First-principles data

## Al2NP (P-6m2)
r2SCAN+D4 results
electron effective mass: 0.16 m_e

## alpha-Ta
EAM (force field) results
volume: 18 Å³/atom
experiment: volume = 18.06 Å³/atom (diffraction)